Task: estimate the PBE result for the (100) surface of RuNiGe2 (P21) (4.7 Å film).
Answer: surface energy 1.3 J/m2

Task: estimate the vdW-DF result for F6KRbZr (P-3m1).
Answer: mean electron effective mass 6.09 m_e

Q: What does PBE+D3(BJ) give for aluminum at the indium position in Ga3InS2Se2 (P3m1) (site fraction 1/4)?
A: The substitution energy is -0.9 eV.

Q: What does r²SCAN give for zirconium at the tungsten position in MoN2W (Pmm2) (site fraction 1/8)?
A: The density of states within about 0.4 eV of the Fermi level is 0.493 states/eV per atom.

Q: What does PBE give for half-Heusler BiLuNi (F-43m)?
A: The calculated gap between filled and empty levels is 0.115 eV.

Task: estimate the PBEsol result for a GaMgY(10-10) slab (P-62m) (6.2 Å thick).
Answer: calculated band gap 0.0 eV

Q: What does r²SCAN+SOC give for Ge3Pt4Si (Pm) (remark: doubtful: it includes the strain energy of another functional's geometry)?
A: The energy of mixing from PtSi and PtGe in the Pnma structure is 3.476 meV/atom.

Task: estimate the PBE result for a 211 MAX phase AlCV2(11-20) slab (7.2 Å thick).
Answer: density of states within about 0.2 eV of the Fermi level 0.722 states/eV per atom

Task: estimate the r²SCAN result for W2MoN3 (Amm2).
Answer: lattice constant a 2.878 Å, lattice constant b 2.862 Å and lattice constant c 14.88 Å

Q: What does PBE give for an Al2In3P5(100) slab (I-4m2) (8.1 Å thick) (remark: doubtful: it includes the strain energy of another functional's geometry)?
A: The surface energy is 0.7 J/m2.

Task: estimate the LDA result for MoSTe3W (P3m1).
Answer: calculated widest gap near the Fermi level 0.207 eV and calculated gap between filled and empty levels 0.207 eV

As measured, BaZr0.5Sn0.5O3 (alloy, Pm-3m) has a band gap of 4.2 eV (UV-vis diffuse reflectance at room temperature).
Q: What does HSE06@PBE give for Ba2O6SnZr (P4/mmm)?
A: The calculated widest gap near the Fermi level is 5.244 eV and the calculated gap between filled and empty levels is 5.244 eV.

Task: estimate the PBEsol result for a Cl6Na3Y(11-20) slab (R-3) (3.5 Å thick).
Answer: mean distance to the nearest neighbour 2.636 Å, distance between the film's outermost nuclei 5.061 Å and shortest distance between two atoms 2.588 Å

Q: What does r²SCAN give for the neutral carbon vacancy (site 5 of 6) in C6GeSi6Sn (Cm) (42-atom supercell, elemental reference states)?
A: The formation energy is 3.7 eV.

Q: What does HSE06@PBE give for BaPbS2 (R-3m)?
A: The calculated band gap is 2.5 eV.

Task: estimate the HSEsol result for LaNaO6Zr2 (Cmmm).
Answer: calculated band gap 4.0 eV

Task: estimate the PBEsol result for the (10-10) surface of FePd (P63/mmc) (6.9 Å film).
Answer: net magnetic moment 1.6 μB/atom

Experimentally, In (I4/mmm) has a work function of 4.12 eV.
Task: estimate the r²SCAN result for a bcc In(001) slab (7.6 Å thick).
Answer: work function 4.0 eV

Q: What does PW91 give for a m-HfO2(010) slab (10.4 Å thick) (remark: doubtful: it includes the strain energy of another functional's geometry)?
A: The surface energy is 2.5 J/m2.

Task: estimate the TPSS result for BaHg3Sr2 (P-3m1) (remark: doubtful: it includes the strain energy of another functional's geometry).
Answer: energy of mixing from SrHg and BaHg in the Pm-3m structure 4.499 meV/atom

Task: estimate the PBEsol result for a GeO3Pb(001) slab (C2/m) (13.4 Å thick).
Answer: mean distance to the nearest neighbour 1.949 Å, distance between the film's outermost nuclei 11.04 Å and shortest distance between two atoms 1.832 Å

Task: estimate the HSE06@PBE result for HfO4Zr (Cmmm).
Answer: calculated smallest direct gap 5.593 eV

Task: estimate the PBEsol result for BaAu5 (P6/mmm).
Answer: density of states within about 0.4 eV of the Fermi level 0.393 states/eV per atom

Q: What does PBEsol give for an InP3Sb2(11-20) slab (P-6m2) (6.9 Å thick)?
A: The surface energy is 0.3 J/m2.